We ran PBE+D3(BJ) on HfCl4 in P2/c (-0.75% isotropic strain within the (001) plane) and found that its a-axis length is 6.259 Å, its lattice constant b is 7.332 Å, its c lattice constant is 6.182 Å, its ρ_calc is 3.944 g cm⁻³, its average distance from each atom to its closest neighbor is 2.376 Å and its shortest Cl–neighbor distance in the first coordination shell is 2.308 Å. In experiments on HfCl4 (P2/c), a = 6.327, b = 7.377, c = 6.2 Å (diffraction, on the paper's own axes). In experiments on unstrained HfCl4 (P2/c), the density is 3.9 g/cm³.
When AgCu2Sb in P3m1 (uniaxial strain ∥ [11-20]: -1.5%) is calculated with GGA-PBE, the a-axis length is 4.363 Å, the c lattice constant is 13.02 Å, the ρ_calc is 8.386 g cm⁻³, the average distance from each atom to its closest neighbor is 2.631 Å, the shortest Ag–neighbor distance in the first coordination shell is 2.526 Å and the maximum first-shell bond length around silver is 3.349 Å.
We ran GGA-PBEsol on Na4RuIrO6 in C2 (P = 6 GPa) and found that its a-axis length is 5.347 Å, its lattice constant b is 9.254 Å, its c lattice constant is 5.461 Å, its ρ_calc is 6.267 g cm⁻³, its average distance from each atom to its closest neighbor is 2.081 Å and its shortest Ir–neighbor distance in the first coordination shell is 2.030 Å.
When K2MoCl6 in Fm-3m (+2.25% isotropic strain within the (111) plane) is calculated with GGA-PBEsol, the a-axis length is 9.788 Å, the ρ_calc is 2.743 g cm⁻³, the average distance from each atom to its closest neighbor is 2.599 Å, the shortest Mo–neighbor distance in the first coordination shell is 2.367 Å, the maximum first-shell bond length around molybdenum is 2.367 Å and the strain along the (111) plane normal is -1.445 %. In the lab, unstrained K2MoCl6 (Fm-3m) shows a = 9.85 Å (powder).
When PtPdSi in Amm2 is calculated with GGA-PBEsol, the a-axis length is 3.554 Å, the lattice constant b is 11.06 Å, the c lattice constant is 6.476 Å, the ρ_calc is 12.90 g cm⁻³, the average distance from each atom to its closest neighbor is 2.437 Å and the shortest Pd–neighbor distance in the first coordination shell is 2.380 Å.
We ran GGA-PBE on MgCdS2 in R-3m (uniaxial strain ∥ [11-20]: -2.4%) and found that its a-axis length is 3.792 Å, its c lattice constant is 18.73 Å, its ρ_calc is 4.355 g cm⁻³, its average distance from each atom to its closest neighbor is 2.637 Å, its shortest Cd–neighbor distance in the first coordination shell is 2.718 Å and its maximum first-shell bond length around cadmium is 2.747 Å.
We ran GGA-PBE on Zr2Al3C4 in P63/mmc (+2% isotropic strain within the (11-20) plane) and found that its a-axis length is 3.401 Å, its c lattice constant is 22.73 Å, its ρ_calc is 4.610 g cm⁻³, its average distance from each atom to its closest neighbor is 2.132 Å, its shortest Zr–neighbor distance in the first coordination shell is 2.346 Å and its maximum first-shell bond length around zirconium is 2.550 Å. Measurements on Zr2Al3C4 (P63/mmc) find a = 3.34 Å (film, in-plane X-ray diffraction). Measurements on unstrained Zr2Al3C4 (P63mc) find a density of 4.73 g/cm³ (ceramic).
When Si2CGe in Cm is calculated with GGA-PBEsol (remark: doubtful), the a-axis length is 18.53 Å and the lattice constant b is 3.402 Å.